Q: What does HSE give for cubic lutetium pyrogermanate?
A: The average volume per atom is 11 Å3/atom.
Measurements on Lu2Ge2O7 (P41212) find a volume of 12.57 Å³/atom (diffraction).

Q: What does r²SCAN give for FeRh7 in P4332?
A: The average volume per atom is 14 Å3/atom.

Task: estimate the r²SCAN result for Pt3Ge in #140.
Answer: average volume per atom 15 Å3/atom

Task: estimate the r²SCAN result for ScPt7Ge2 in I4/mmm.
Answer: average volume per atom 16 Å3/atom

Q: What does r²SCAN give for LaPdAs in P63/mmc?
A: The average volume per atom is 22 Å3/atom.

Task: estimate the r²SCAN result for K3Tb(PO4)2 in P21/m.
Answer: average volume per atom 14 Å3/atom
Experimentally, K3Tb(PO4)2 (P21/m) has a volume of 14.01 Å³/atom (293 K, diffraction).

Task: estimate the r²SCAN result for Ir3Ta2B5 in #12.
Answer: average volume per atom 11 Å3/atom

Q: What does r2SCAN+rVV10 give for MnMgTe2 in #160?
A: The average volume per atom is 32 Å3/atom.

Q: What does r²SCAN give for CeCuSn in P63/mmc?
A: The average volume per atom is 24 Å3/atom.
In experiments on CeCuSn (P63/mmc), the volume is 23.84 Å³/atom (diffraction).

Task: estimate the r2SCAN+rVV10 result for LaAl5 in P6/mmm.
Answer: average volume per atom 20 Å3/atom

Task: estimate the r²SCAN result for YAsTe in #62.
Answer: average volume per atom 25 Å3/atom

Task: estimate the HSE result for MgBa2H6 in #164.
Answer: average volume per atom 14 Å3/atom

Q: What does r2SCAN+rVV10 give for In27Bi9Te18F in #119 (no spin)?
A: The average volume per atom is 29 Å3/atom.

Q: What does r2SCAN+U give for V2SiO4 in #12?
A: The average volume per atom is 10 Å3/atom.

Task: estimate the LDA result for Ag32TiY31 in #229.
Answer: average volume per atom 22 Å3/atom

Q: What does r2SCAN+rVV10 give for rock-salt yttrium bismuthide?
A: The average volume per atom is 31 Å3/atom.

Q: What does r²SCAN give for In2BaF8 in #12?
A: The average volume per atom is 13 Å3/atom.

Q: What does r2SCAN+rVV10 give for ScLiTeSe in #156?
A: The average volume per atom is 25 Å3/atom.

Task: estimate the HSE result for lithium metatitanate (Li2TiO3) in #15.
Answer: average volume per atom 9 Å3/atom

Task: estimate the r2SCAN+rVV10 result for lanthanum hexaboride (LaB6) in #221.
Answer: average volume per atom 10 Å3/atom
When LaB6 (Pm-3m) is measured, the volume is 10.26 Å³/atom (diffraction).

Q: What does r²SCAN give for La3Pd4Ge4 in Immm?
A: The average volume per atom is 21 Å3/atom.

Q: What does r²SCAN give for Zn2NiTi in #216?
A: The average volume per atom is 13 Å3/atom.

Task: estimate the r²SCAN result for La2Cu3In5 in Ibam.
Answer: average volume per atom 23 Å3/atom

Task: estimate the r2SCAN+rVV10 result for GaSbSe3 in #36.
Answer: average volume per atom 27 Å3/atom